We ran r2SCAN on a sheet of InGaSe2 and found that its calculated band gap is 1.79 eV.
We ran HSE06@PBE on a two-dimensional (2D) nanosheet of Pd3P2S8 (space group P-3m1) (layer count 1) and found that its calculated band gap is 2.97 eV. As measured, Pd3P2S8 (P-3m1) has an optical gap of 2.57 eV (nanostructure, 2 layers, UV-Vis absorption onset).
We ran HSE06 on NaLiTaNbS6 (space group R3) and found that its calculated band gap is 1.98 eV.
We ran HSE06@PBE on Na5InS4 (space group P21/m) and found that its calculated band gap is 3.00 eV.
When a two-dimensional (2D) nanosheet of In3Sb3SeS2Te6 is calculated with HSE06, the calculated band gap is 1.02 eV.
When a (11-20) slab of CuPt-ordered Ga2PAs (d_slab = 5.9 Å) is calculated with HSE06@PBE, the calculated band gap is 0.96 eV. Measurements on bulk Ga2PAs (alloy, F-43m) find a band gap of 2.0 eV (300 K).
We ran rev-vdW-DF2 on a two-dimensional (2D) nanosheet of GeBi2S2Te2 (space group R3m) (layer count 1) (remark: doubtful: the gap is so narrow that the bands may be crossed or inverted) and found that its calculated band gap is 0.10 eV.
When zinc-blende SiSn is calculated with HSE06@PBE, the calculated band gap is 0.96 eV.
When a (111) slab of Ru2P (space group Fm-3m) (d_slab = 6.3 Å) is calculated with PBEsol, the calculated band gap is 0.00 eV.
We ran PBEsol on the (010) surface of In2GaAs2Sb (space group Imm2) (19.3 Å film) and found that its calculated band gap is 0.33 eV.
We ran HSE06@PBE on wurtzite GaAs (space group P63mc) and found that its calculated band gap is 1.15 eV. When GaAs (zincblende, F-43m) is measured, the band gap is 1.4 eV.
When Li2CS3 (space group C2/c) is calculated with HSE06@PBE, the calculated band gap is 2.56 eV.
When a (110) slab of β-cristobalite SiO2 (space group I-42d) (d_slab = 7.1 Å) is calculated with RPBE+D3, the calculated band gap is 4.20 eV. Experimentally, bulk SiO2 (phase not stated) has a band gap of 9.0 eV (300 K).
We ran GLLB-SC on hieratite (K2SiF6) and found that its calculated band gap is 13.59 eV. As measured, K2SiF6 (Fm-3m) has an optical gap of 9.6 eV (powder, 7.3 K, exciton peak in synchrotron VUV luminescence excitation spectrum).
When Sr2CaMoO6 (space group Fm-3m) is calculated with HSE06@PBE, the calculated band gap is 3.91 eV. When Sr2CaMoO6 (P21/c) is measured, the optical gap is 2.7 eV (at room temperature, from the onset of optical absorption).
When zinc-blende AlSb is calculated with GW (G₀W₀@PBE), the calculated band gap is 1.68 eV. As measured, it has a band gap of 1.6 eV.
We ran optB88-vdW on a sheet of HfZrS2Te2 (space group Pm) (1 layer) and found that its calculated band gap is 0.00 eV.
When cubic CsSnBr3 (space group Pm-3m) is calculated with r2SCAN, the calculated band gap is 0.65 eV.
We ran r2SCAN+rVV10 on a (010) slab of Fe3Co2Ni (space group Cmmm) (d_slab = 17.5 Å) and found that its calculated band gap is 0.00 eV.
When a (0001) thin film of MgTiO3 (thickness ≈ 9 Å, Sn substituted for the outermost Mg) is calculated with HSE03, the calculated band gap is 3.77 eV.
We ran PBEsol on Ti2Pd3 (space group Cmcm) and found that its calculated band gap is 0.00 eV.
When cubic GaP is calculated with r2SCAN, the calculated band gap is 1.96 eV. Experimentally, it has a band gap of 2.25 eV (zincblende, indirect).
We ran HSE06 on a two-dimensional (2D) nanosheet of W2MoS3Se3 (space group Cm) (2L) and found that its calculated band gap is 1.82 eV.
We ran PBEsol on a (001) thin film of Y2Al3As2 (~14 Å thick, indexed on the ordered crystal's axes, outermost As replaced by Bi) and found that its calculated band gap is 0.00 eV.
When the (001) surface of pyrite-type SiP2 (space group Pa-3) (5.7 Å film) is calculated with r2SCAN, the calculated band gap is 0.00 eV. Experimentally, bulk SiP2 (Pnma) has an optical gap of 2.06 eV (5.5 K, A-exciton photoluminescence).
When a (11-20) slab of Cs2O (space group R-3m) (d_slab = 8.5 Å) is calculated with HSE06@PBE, the calculated band gap is 1.86 eV. Measurements on bulk Cs2O (R-3m) find a band gap of 2.0 eV.
We ran HSE06@PBE on PbCd5SeS4Te (space group Cm) and found that its calculated band gap is 1.97 eV.
We ran PBE+D3(BJ) on a (100) slab of In2Ga3P5 (space group Imm2) (d_slab = 8.0 Å) and found that its calculated band gap is 1.45 eV. Experiment gives Ga0.6In0.4P (alloy, F-43m) an optical gap of 1.85 eV (approximate, 3.5-4 nm film made by ion implantation on GaP(111), optical absorption).
We ran WC on a (110) slab of BeFeNiSi (space group F-43m) (d_slab = 9.5 Å) (remark: doubtful) and found that its calculated band gap is 0.00 eV.
When a (111) slab of AuCu3-type ScIn3 (space group Pm-3m) (d_slab = 5.1 Å) is calculated with WC, the calculated band gap is 0.00 eV.
When a (0001) thin film of AuAg3 (thickness ≈ 10 Å, Mg substituted for the outermost Ag) is calculated with PBE, the calculated band gap is 0.00 eV.
When a (010) slab of beta-NaFeO2-type MgSiN2 (d_slab = 13.0 Å) is calculated with LDA, the calculated band gap is 3.02 eV. When bulk MgSiN2 (wurtzite-type superstructure, orthorhombic, Pna21) is measured, the band gap is 5.6 eV (powder, X-ray absorption and emission spectroscopy).